Simulation summary

| Crystal | Symmetry | Case | Theory | Result | measured |
|---|---|---|---|---|---|
| cubic antiperovskite Ca3NP | - | - | MACE-MPA-0 (machine-learned potential) | volume 21.3 Å³ per atom | volume 21.16 Å³/atom (diffraction) |
| La3Ti2N3O4 | Immm, #71 | - | DFT (PBE) | volume 13.5 Å³ per atom | - |
| β′-TaRu | - | +3.6% uniaxial strain along [100] | DFT (PBE) | density of states within about 0.2 eV of the Fermi level 1.085 states/eV per atom; mean Fermi velocity 4.345 10⁵ m/s; energy relative to the unstrained cell 12.60 meV/atom; uniaxial stress, positive in tension 6.397 GPa | - |
| AgCu2Sn | R-3m, #166 | at 4.5 GPa | DFT (PBEsol) | volume 14.9 Å³ per atom | - |